compound & symmetry & method & remark & incompressibility [GPa] & lab value \\
\hline
BaMgGa3 & I-4m2 & PBEsol & - & 47 & - \\
Cu2Sc2S3Te & C2 & PET-OMat-S (machine-learned potential) & - & 69 & - \\
InGaAlSb3 & C2221 & PET-OMAD-S+D3(BJ) (machine-learned potential) & - & 51 & - \\
BaCaZnAu2 & I-4m2 & PBEsol & - & 49 & - \\
Al5N2P3 & R3m & PET-OMat-S (machine-learned potential) & - & 100 & - \\
Zr6AgGa & Pm-3 & SevenNet-l3i5 (machine-learned potential) & - & 92 & - \\
RbKTl2Br3Cl & Pm & PBEsol & - & 18 & - \\
Sr5BaO6 & C2/m & PBEsol & - & 90 & - \\
Hf2MnN & Cmcm & PBEsol & - & 137 & - \\
WTaNbRu3 & P4mm & PBEsol & - & 259 & - \\
CsBiIn2Br6 & R3 & PET-OMat-S (machine-learned potential) & - & 11 & - \\
half-Heusler ScPtSb & F-43m & PET-OMAD-S (machine-learned potential) & - & 110 & - \\
Zr2Ru & I4/mmm & PBEsol & - & 150 & - \\
ScTi5 & P-62m & PBEsol & - & 104 & - \\
Cs2HgCl & Cmcm & PBEsol & - & 8 & - \\
ordered Ta0.5Nb0.5 & Fd-3m & LDA & - & 208 & - \\
Al7NP6 & I-4m2 & PET-OMAD-S (machine-learned potential) & - & 92 & - \\
CrFe4Co & F-43m & PET-OMat-S (machine-learned potential) & - & 129 & - \\
Rh2CuInB & P4/mmm & PBEsol & - & 195 & - \\
MnBiSbO6 & P312 & PBEsol & doubtful & 167 & - \\
Zr2AgGa & P4/mmm & PBEsol & - & 119 & - \\
SrAg5Ga & I-4m2 & SevenNet-l3i5 (machine-learned potential) & - & 64 & - \\
Cd2Hg3S3Se2 & Imm2 & PET-OMat-S (machine-learned potential) & - & 47 & - \\
In4C2SSe & I-4 & PET-OMAD-S (machine-learned potential) & - & 78 & - \\
Cu2In2Sb & P-3m1 & PBEsol & - & 72 & - \\
MgPtPdSi & F-43m & PBEsol & - & 164 & - \\
HfTi3CN3 & Pm-3m & HSE06 & - & 294 & - \\
YHf2N3 & P-3m1 & PBEsol & - & 243 & - \\
SnPb4Se2Te3 & R3m & PET-MAD-S 1.6 (machine-learned potential) & - & 41 & - \\
SrLa2HfO6 & R3 & PBEsol & - & 111 & - \\
Mg3Zn5S7Se & P3m1 & PBEsol & - & 68 & - \\
3C-silicon carbide & F-43m & PET-OMAD-S (machine-learned potential) & - & 213 & bulk modulus = 221 GPa (zinc-blende (B3, 3C), powder, 300 K, in situ synchrotron XRD) \\